Computed values

Crystal	Space group	expt.	Theory	Electronic permittivity by r2SCAN
SnHfSr$_2$O$_6$	P2$_1$/m, No. 11	-	DFT-r2SCAN	3.97
K3Ta3V2O14	P31m	-	DFT-r2SCAN	4.32
VTlTeO$_5$	Cc, No. 9	-	DFT-r2SCAN	5.14
TaLaBa$_2$O$_6$	C2/m, No. 12	-	DFT-r2SCAN	4.31
ZrPbS$_3$	Pnma, No. 62	-	DFT-r2SCAN	10.87
KICl$_2$ (potassium iododichloride)	Pa$\bar{3}$, No. 205	-	DFT-r2SCAN	3.21
paratellurite (tellurium(IV) oxide)	-	electronic permittivity = 5.38 (alpha, tetragonal paratellurite, single crystal, along c, 300 K, FT-IR reflectance)	DFT-r2SCAN	5.18
Li2ZnTeSe	R3m	-	DFT-r2SCAN	5.36